First-principles data

As measured, unstrained BaTiO3 (Amm2) has a highest zone-centre phonon of 532 cm⁻¹ (Raman scattering). Within GGA-PBE, orthorhombic perovskite barium titanium oxide ((100)-plane biaxial strain: +2.4%, cell clamped out of plane) (remark: without LO-TO splitting) is found to have a highest zone-center phonon frequency of 588 cm⁻¹.